## Cl3Si [R-3]
PBEsol+D3 results
V/N: 27.1 Å^3/atom

## Mn2CoGe [F-43m], at 4 GPa
GGA-PBEsol results
V/N: 11.2 Å^3/atom

## intermetallic CsMg4Bi3 [P4/mmm]
r²SCAN results
V/N: 33.8 Å^3/atom

## Na2LaYSe4 [P2/m]
GGA-PBEsol results
V/N: 26.3 Å^3/atom

## TiCu5 [F-43m], +0.5% uniaxial strain along [110]
r2SCAN+D3(BJ) results
V/N: 12.2 Å^3/atom

## SrRh4P3 [P4/mmm]
GGA-PBEsol results
V/N: 16.3 Å^3/atom

## Ag2InBi3 [Amm2]
r²SCAN results
V/N: 26.7 Å^3/atom

## intermetallic MnFe8Pt2Ni [Pmm2]
HSE results
remark: doubtful
V/N: 13.4 Å^3/atom

## yttrium(III) sulfide [Fddd], -2% equibiaxial strain in (001)
r²SCAN results
V/N: 25.3 Å^3/atom
experimental value: unstrained Y2S3 (P21/m): volume 23.57 Å³/atom (293 K, diffraction)

## BiHgPSr2 [P2_1/m]
GGA-PBEsol results
V/N: 31.7 Å^3/atom

## intermetallic Rh7Sn3 [C2/m]
optB86b-vdW results
V/N: 15.5 Å^3/atom

## Pb2SnZnSe4 (lead tin zinc selenide) [Pm]
PET-OMat-S (machine-learned potential) results
V/N: 33.4 Å^3/atom

## intermetallic AgScInAl [Pmmm], +1.5% [010] uniaxial strain
r²SCAN results
V/N: 19.5 Å^3/atom

## GaS2Sc4Se [P2/m]
r²SCAN results
V/N: 19.2 Å^3/atom

## ordered Ba0.5Sr0.5O2 [C2/m], pressure: 12 GPa
PET-MAD-S 1.6 (machine-learned potential) results
V/N: 13.6 Å^3/atom

## CSi4Sn3 [R3m], pressure: 1 GPa
GGA-PBEsol results
V/N: 22.4 Å^3/atom

## Mg2RuFeO6 (magnesium ruthenium iron oxide) [R3], R3 ordered phase, 54% dissimilar pairs
PET-OMat-S (machine-learned potential) results
V/N: 10.7 Å^3/atom

## SeSnTeTl2 [P2_1/m]
GGA-PBEsol results
V/N: 31.6 Å^3/atom

## GaIn7N5Sb3 [R3m]
r²SCAN results
V/N: 21.1 Å^3/atom

## Mg3PbSe2Te2 [Fmm2]
r²SCAN results
V/N: 32.5 Å^3/atom

## BiNi2GaO6 (bismuth nickel gallium oxide) [R3], -1.2% equibiaxial strain in (11-20)
HSE results
V/N: 10.5 Å^3/atom

## AsCa2Cu2Sb [Pmmn]
PET-OMAD-S (machine-learned potential) results
V/N: 20.9 Å^3/atom

## intermetallic PdSn [P2_1/m]
GGA-PBEsol results
V/N: 18.6 Å^3/atom
experimental value: PdSn (Pnma): volume 18.74 Å³/atom (diffraction)

## intermetallic La2Ni2In [P4/mbm], +3.6% equibiaxial strain in (100)
MACE-MPA-0 (machine-learned potential) results
V/N: 23.5 Å^3/atom